1. WMo2O7 (space group P21): r2SCAN+rVV10 V/N 11 Å³ per atom
2. Mn2Ni2H (space group Cmce), (010) surface: r2SCAN meta-GGA work function φ 4.5 eV
3. Bi1 Ni1 O6 Y2 (space group #1): r2SCAN+U+rVV10 formation enthalpy -2.6 eV atom⁻¹
4. Mg1 Na1 Sb1 (space group #129): HSEsol V/N 27 Å³ per atom [experiment: volume 27.57 Å³/atom (diffraction)]
5. TiCu3Au2 (space group P4/mmm): r2SCAN meta-GGA formation enthalpy -0.2 eV atom⁻¹
6. CsBiSe2 (space group C2/c): r2SCAN+rVV10 formation enthalpy -0.8 eV atom⁻¹
7. Se4 Te1 Ti2 V1 (space group #2): r2SCAN+rVV10 site magnetic moment (max.) 2.20 μB, μ_0M 0.00 T, energy by which FM order is favored over the best competing order -20 meV per magnetic atom
8. Fe1 Na1 O2(01-12) surface (space group #146): r2SCAN meta-GGA (remark: may be polar) surface energy per unit area 0.9 J m-2
9. C1 Ca2 O4 (space group #62): a learned potential, on a structure that the potential relaxed and DFT didn't volume of the MLFF-optimized structure without DFT optimization 13.30 Å³ per atom, MLIP formation energy (MLIP-relaxed structure, no DFT relaxation) -2.661 eV atom⁻¹, ML-potential decomposition energy (negative if stable, structure relaxed by the potential and not by DFT) 92 meV atom⁻¹ [experiment: volume 9.22 Å³/atom (diffraction)]
10. Fe1 Pt1 Sc2 (space group #225): r2SCAN meta-GGA crystallographic density D_x 8.43 g/cm³, energy relative to competing phases 143 meV atom⁻¹, cohesive energy per atom 5.24 eV atom⁻¹, density of states at the Fermi level 0.66 per eV per atom
11. Cs8 F1 N9 O5 Se1 (space group #1): r2SCAN+rVV10 crystallographic density D_x 4.04 g/cm³, energy relative to competing phases 36 meV atom⁻¹, cohesive energy per atom 3.77 eV atom⁻¹
12. As1 Fe1 Pd1 (space group #129): DFT (PBEsol) formation enthalpy -0.3 eV atom⁻¹
13. YSe2F (space group P21/c): r2SCAN+rVV10 formation enthalpy -2.2 eV atom⁻¹
14. Fe3NbO6 (space group Cc): HSE06 hybrid DFT calculated E_g^dir 0.97 eV
15. CoAl2Si (space group C2/m): r2SCAN meta-GGA V/N 14 Å³ per atom
16. Au1 Mn1 P1 Ti1 (space group #25): r2SCAN+rVV10 site magnetic moment (max.) 4.19 μB, μ_0M 0.00 T, magnitude of the spin polarisation of the Fermi-level density of states 0.00 %, energy by which FM order is favored over the best competing order -121 meV per magnetic atom
17. MnAl3Ge (space group Pmm2): r2SCAN meta-GGA V/N 16 Å³ per atom
18. B6 Cr1 Li1 Nb1 (space group #194), treated as non-magnetic: r2SCAN meta-GGA incompressibility 245 GPa
19. HfTa4C4As (space group P63/mmc), (0001) surface: r2SCAN meta-GGA work function φ 5.3 eV
20. CaAl2Te4 (space group P4/nbm): r2SCAN+rVV10 crystallographic density D_x 4.58 g/cm³, energy relative to competing phases 8 meV atom⁻¹, cohesive energy per atom 3.74 eV atom⁻¹
21. Pt1 Ta1 Te3 (space group #12): r2SCAN+rVV10 crystallographic density D_x 9.24 g/cm³, energy relative to competing phases 46 meV atom⁻¹, cohesive energy per atom 4.81 eV atom⁻¹, density of states at the Fermi level 0.16 per eV per atom
22. Co1 Si1 (space group #14): r2SCAN meta-GGA V/N 11 Å³ per atom
23. LuRhO3 (space group C2/c), no spin: r2SCAN meta-GGA crystallographic density D_x 8.88 g/cm³, cohesive energy per atom 6.02 eV atom⁻¹
24. Mg3Ti3O8 (space group C2/c): r2SCAN+U formation enthalpy -3.2 eV atom⁻¹